Simulation summary

- Ca2PoTe (P4/mmm): DFT-r2SCAN cell volume per atom 33.8 A^3/atom
- C40 VSi$_{2}$ (P6$_{2}$22, hexagonal): DFT-r2SCAN cell volume per atom 12.5 A^3/atom; vs measured: volume 12.82 Å³/atom (diffraction)
- Pt$_{2}$FeZr$_{5}$ (Pbam, orthorhombic): DFT-PBEsol cell volume per atom 19.1 A^3/atom
- CsBC$_{2}$F$_{8}$ (P2$_{1}$/m, monoclinic): DFT-PBEsol cell volume per atom 15.3 A^3/atom; vs measured: volume 15.45 Å³/atom (diffraction)
- Mn$_{2}$LuC$_{2}$ (Fddd, orthorhombic): MACE-MPA-0 (machine-learned potential) cell volume per atom 11.2 A^3/atom
- ZnPd$_{6}$Ta (P4/mmm, tetragonal): SOGGA cell volume per atom 14.4 A^3/atom
- LaScTa2O8 (P2): MACE-MPA-0 (machine-learned potential) cell volume per atom 13.2 A^3/atom
- CdGeAs$_{2}$ (Fdd2, orthorhombic): MS-PBEl cell volume per atom 25.7 A^3/atom